Computed values

formula & symmetry & system & method & remark & work function [eV] & expt. \\
\hline
2 ML of pseudomorphic Ag on Ru(0001) & - & - & PBEsol & the added element's arrangement is assumed & 4.76 & - \\
TiN & Fm-3m & (335) surface, unreconstructed, vicinal to N-ended (111), lowest-energy edge termination in PBEsol at midway chemical potentials, whose least coordinated atom is N with 3 neighbours, with 0.33 fewer N atoms per period than the crystal and its terraces would have & r2SCAN+rVV10 on rescaled PBEsol geometries & not checked against measurements & 5.74 & TiN (Fm-3m): work function = 4.7 eV \\
tetragonal Mo5Si3 & I4/mcm, no. 140 & (110) face, outer planes as cut: Mo2/Si/Mo2/Mo2Si2 at depths of 0.0/0.1/1.0/2.4 Å, axes: 9.7 × 9.7 × 4.9 Å & RPBE//rev-vdW-DF2 & not checked against measurements & 4.31 & - \\
orthorhombic Ni2Si & Pnma, no. 62 & (111) face, outer planes as cut: Ni/Ni/Ni/Ni at depths of 0.0/0.2/0.3/0.4 Å, axes: 5.0 × 3.7 × 7.0 Å & rev-vdW-DF2 & not checked against measurements & 4.98 & Ni2Si (Pnma): work function = 4.9 eV \\
orthorhombic TiSi & Pnma, no. 62 & (111) face, outer planes as cut: Ti/Si/Ti/Ti at depths of 0.0/0.1/0.4/0.7 Å, axes: 6.5 × 3.6 × 5.0 Å & rev-vdW-DF2 & not checked against measurements & 4.13 & - \\
cubic AlRu & Pm-3m, no. 221 & (2 2 -1)-oriented surface, miscut from (110), not reconstructed, energetically preferred edge in PBEsol at the middle of the chemical potential range, most undercoordinated atom aluminum with 7 neighbors, 0.5 Al atoms per period above the bulk-plus-terrace count & PBEsol & not checked against measurements & 4.65 & - \\
O/Cu(111) at 0.25 ML coverage & - & - & r2SCAN+rVV10 & the added element's arrangement is assumed & 5.80 & - \\
NiSi2 & - & (113) surface, fluorite structure, unreconstructed, terrace ending in a whole Si-Ni-Si layer, vicinal to (111), lowest-energy edge termination in PBEsol at midway chemical potentials, whose least coordinated atom is Si with 5 neighbours, stoichiometric & r2SCAN+rVV10 on rescaled PBEsol geometries & not checked against measurements & 5.06 & - \\
Ir(111) with Zr in a quarter of its top layer & - & - & PBEsol & the added element's arrangement is assumed & 4.76 & - \\
tetragonal TaAl3 & I4/mmm, no. 139 & (102) face, axes: 3.8 × 3.8 × 8.6 Å & optB88-vdW//rev-vdW-DF2 & not checked against measurements & 4.37 & TaAl3 (phase not stated): work function = 3 eV (1500 K, approximate) \\
IrAl & Pm-3m & (211) surface & rev-vdW-DF2 & not checked against measurements & 4.80 & - \\
tetragonal TiAl3 & I4/mmm, no. 139 & (211) face, outer planes as cut: Al/Al/Ti/Al at depths of 0.0/0.4/0.8/1.3 Å, axes: 3.8 × 3.8 × 8.6 Å & r2SCAN+rVV10//rev-vdW-DF2 & not checked against measurements; the surface reconstructs far from this termination & 4.44 & - \\
cubic Mo & Im-3m, no. 229 & (211) face, reconstruction not included & RPBE on rescaled PBEsol geometries & not checked against measurements & 3.92 & work function = 4.6 eV (bcc, single crystal, (211) face, clean surface, relative to the tip's average work function, probe-hole field emission microscopy) \\
cubic Mo3Si & Pm-3n, no. 223 & (211) face, outer planes as cut: Mo2/Mo2/Mo2Si2/Mo2 at depths of 0.0/1.0/1.5/2.0 Å & rev-vdW-DF2 & not checked against measurements & 4.03 & - \\
orthorhombic RhSi & Pnma, no. 62 & (102) face, outer planes as cut: Rh/Si/RhSi/Si at depths of 0.0/0.1/0.5/0.8 Å, axes: 5.6 × 3.1 × 6.4 Å & optB88-vdW//rev-vdW-DF2 & not checked against measurements & 5.05 & - \\
cubic AlNi & Pm-3m, no. 221 & (430) face, vicinal of (110), no reconstruction, 2nd-lowest-energy step termination at mid-range μ in PBEsol, lowest CN = 8 (Ni), Al step excess of −0.5 atoms per period over bulk and terrace contributions & RPBE on rescaled PBEsol geometries & not checked against measurements & 4.51 & AlNi (CsCl structure (B2), Pm-3m): work function = 4.81 eV ((110) face, photoemission low-energy cutoff) \\
PtAl2 & Fm-3m & (311) surface, outer planes as cut: Al/Al/Pt/Al at depths of 0.0/0.9/1.3/1.8 Å & rev-vdW-DF2 & not checked against measurements & 4.22 & - \\
Rh2Si & Pnma & (011) surface, outer planes as cut: Rh2/Rh2/Rh2/Rh2 at depths of 0.0/0.9/1.3/2.2 Å, axes: 5.5 × 3.9 × 7.4 Å & r2SCAN+rVV10//rev-vdW-DF2 & not checked against measurements & 4.41 & - \\
Rh(111) with Pt in a quarter of its top layer & - & - & PBEsol & the added element's arrangement is assumed & 5.40 & - \\
Ta & Im-3m & (3 3 -2) surface, unreconstructed, vicinal to (110) & RPBE on rescaled PBEsol geometries & not checked against measurements & 3.79 & - \\
cubic CoSi & P2_13, no. 198 & (110) face, outer planes as cut: Co/CoSi/Si/Si at depths of 0.0/0.7/1.2/1.6 Å & r2SCAN+rVV10//rev-vdW-DF2 & not checked against measurements & 4.47 & CoSi (P213): work function = 4.87 eV (polycrystal) \\
cobalt (0001) surface with a quarter of its top-layer atoms replaced by gallium & - & - & RPBE & the added element's arrangement is assumed & 4.53 & - \\
tetragonal Al3Nb & I4/mmm, no. 139 & (213) face, outer planes as cut: Al/Al/Nb/Al at depths of 0.0/0.4/0.7/1.1 Å, axes: 3.8 × 3.8 × 8.6 Å & optB88-vdW//rev-vdW-DF2 & not checked against measurements & 4.31 & - \\
TaSi2 & P6422 & (10-11) surface, outer planes as cut: TaSi/Si/Si/Si at depths of 0.0/0.5/1.1/1.2 Å & rev-vdW-DF2 & not checked against measurements & 4.30 & TaSi2 (P6222): work function = 4.71 eV (298 K) \\